DFT results

1. simple cubic bismuth: LDA cell volume per atom 32.7 Å³/atom; vs measured: Bi (R-3m): volume = 35.38 Å³/atom (diffraction)
2. monoclinic W2Mo3 [C2/m], uniaxial strain ∥ [100]: -1.5%: r2SCAN cell volume per atom 15.7 Å³/atom
3. h-boron nitride [P63/mmc], uniaxial strain ∥ [1-100]: +0.5%: LDA cell volume per atom 8.6 Å³/atom; vs measured: unstrained BN (P63/mmc): volume = 9.04 Å³/atom (diffraction)
4. orthorhombic CoSb2 (cobalt diantimonide) [Pnnm]: SevenNet-l3i5 (machine-learned potential) (remark: doubtful: it relaxed to a cell whose proportions differ from the given one's by over 8%) cell volume per atom 20.8 Å³/atom
5. trigonal InGaN2 [P3m1], uniaxial strain ∥ [1-100]: +0.75%: PBEsol cell volume per atom 13.4 Å³/atom
6. Fe7Co5Ni2 [P2/m]: MACE-MPA-0 (machine-learned potential) cell volume per atom 11.7 Å³/atom
7. monoclinic Ni4GeSi3 [Pm], uniaxial strain ∥ [100]: +0.5%: PBE cell volume per atom 12.6 Å³/atom
8. rhombohedral Cd2SSe [R3m], +1.5% (0001) biaxial strain: PBE cell volume per atom 28.4 Å³/atom
9. rhombohedral Hf3Ge3N8 [R3]: vdW-DF-C09 cell volume per atom 13.3 Å³/atom
10. rhombohedral GaP (gallium phosphide) [R-3m], +1.5% (0001) biaxial strain: r2SCAN cell volume per atom 21.2 Å³/atom; vs measured: unstrained GaP (F-43m): volume = 20.24 Å³/atom (diffraction)
11. paraelectric LiNbO3 [R-3c]: WC cell volume per atom 10.7 Å³/atom; vs measured: volume = 10.29 Å³/atom (diffraction)
12. rhombohedral GaB4N4P [R3m]: PBE cell volume per atom 8.2 Å³/atom
13. orthorhombic HInO2 [Pmn21], pressure: 10 GPa: PET-OMAD-S (machine-learned potential) cell volume per atom 9.3 Å³/atom; vs measured: HInO2 (Pmn21) at ambient pressure: volume = 9.80 Å³/atom (diffraction)
14. trigonal HgAs2O6 [P-31m]: PET-OMat-S (machine-learned potential) cell volume per atom 12.1 Å³/atom; vs measured: volume = 11.28 Å³/atom (293 K, diffraction)
15. trigonal RuZrMo4N6 [P3m1], uniaxial strain ∥ [1-100]: -1%: PBE cell volume per atom 10.3 Å³/atom
16. SbSCl [Pnma]: rev-vdW-DF2 cell volume per atom 25.0 Å³/atom
17. Zn2SSe [P-4m2]: PBE+D3 cell volume per atom 21.1 Å³/atom
18. orthorhombic GaAlAsSb [Pmm2]: PBEsol cell volume per atom 25.8 Å³/atom
19. trigonal Ga8Se5S3 [P3m1]: PBE+D3(BJ) cell volume per atom 23.4 Å³/atom
20. Bi2Sb2S3Se3 [R3m], at 4 GPa: PBE+D3(BJ) cell volume per atom 23.9 Å³/atom
21. L12 ZrAl3 [Pm-3m]: optB88-vdW cell volume per atom 17.7 Å³/atom; vs measured: ZrAl3 (I4/mmm): volume = 17.34 Å³/atom (diffraction)
22. rhombohedral CdBe4Au3 [R3]: MACE-MPA-0 (machine-learned potential) cell volume per atom 13.3 Å³/atom
23. monoclinic Al5InSb4As2 [Cm]: PET-OMat-S (machine-learned potential) cell volume per atom 28.8 Å³/atom
24. orthorhombic ZnSnO2 [Imma]: PBE cell volume per atom 18.7 Å³/atom
25. orthorhombic LaCrGe2 [Cmcm]: PET-OMat-S (machine-learned potential) cell volume per atom 21.7 Å³/atom
26. monoclinic Ge9Si7 [Pm], -1.2% (100) biaxial strain: Tersoff (force field) cell volume per atom 21.1 Å³/atom
27. monoclinic HfSi5N8 [Pm], +3.6% (001) biaxial strain: PBEsol cell volume per atom 11.9 Å³/atom
28. trigonal RhCo [P3m1], -1.2% (0001) biaxial strain: MACE-MPA-0 (machine-learned potential) cell volume per atom 12.7 Å³/atom
29. trigonal GaSbBN3 [P3m1]: PET-OMAD-S (machine-learned potential) cell volume per atom 11.0 Å³/atom
30. trigonal Ce2HfO6 [P-3m1]: BLYP+U cell volume per atom 13.3 Å³/atom
31. trigonal Sn2Ge5Si [P3m1], uniaxial strain ∥ [0001]: +2.25%: LAK cell volume per atom 27.3 Å³/atom
32. tetragonal Cu6RuPdN2 [P4/mmm]: SevenNet-l3i5 (machine-learned potential) cell volume per atom 11.6 Å³/atom